DFT results

Experimentally, CsPbBr3 (Pm-3m) has a volume of 40.45 Å³/atom (diffraction).
Task: estimate the r²SCAN result for cubic perovskite CsPbBr3.
Answer: average volume per atom 42 Å³/atom

Task: estimate the Stillinger-Weber (force field) result for CdZn2Se3 (P3m1) (P3m1 order with 17% unlike pairs).
Answer: relative energy taking the P3m1 atomic ordering with 33% unlike-species pairs as zero 0.001 meV per atom

In experiments on Ni (Fm-3m), the volume is 10.94 Å³/atom (293 K, diffraction).
Q: What does LDA give for body-centered cubic Ni?
A: The average volume per atom is 10 Å³/atom.

Q: What does AM05 give for InAl5As6 (P3m1) (+2.4% shear strain between [1-100] and [11-20])?
A: The m_e* is 0.33 m0.

Q: What does SevenNet-0 (machine-learned potential) give for ScBa2TaO6 (Pmm2)?
A: The average volume per atom is 14 Å³/atom.

Task: estimate the PBEsol result for a free-standing 2D crystal of WSeTe (+2% uniaxial strain in its plane, at right angles to a shortest lattice vector, other dimensions held).
Answer: ionization potential 4.9 eV

Q: What does r²SCAN give for Ge5C3 (P3m1)?
A: The lattice constant a is 3.518 Å, the lattice constant c is 11.66 Å, the D_calc is 5.304 g/cm3, the nearest-neighbor distance averaged over all atoms is 1.999 Å, the shortest Ge–neighbor distance in the first coordination shell is 1.925 Å and the maximum first-shell Ge–neighbour separation r_max is 2.480 Å.

Q: What does PBEsol give for W3MoO12 (Pmm2) (-0.8% biaxial strain in the (001) plane)?
A: The energy relative to the unstrained structure is 2.456 meV per atom and the average in-plane stress (tensile positive) is -3.441 GPa.

Q: What does revPBE give for FeCoB2 (Amm2) (+4.5% shear strain between [001] and [100])?
A: The total magnetic moment per atom is 0.2 Bohr magnetons per atom.

Q: What does PBE give for tetragonal Tl2Ba2CuO6 (+0.75% biaxial strain in the (100) plane)?
A: The largest local magnetic moment (spin contribution) is 0.007 Bohr magnetons and the energy relative to the unstrained structure is 0.431 meV per atom.

Task: estimate the optB88-vdW result for Pb3Ti2SnO9 (P4/mmm) (remark: doubtful).
Answer: harmonic mean of the directional hole effective masses 0.517 m0

Q: What does PBEsol give for SrMg2Bi2 (P-3m1) (+2.4% uniaxial strain along [11-20])?
A: The average volume per atom is 32 Å³/atom.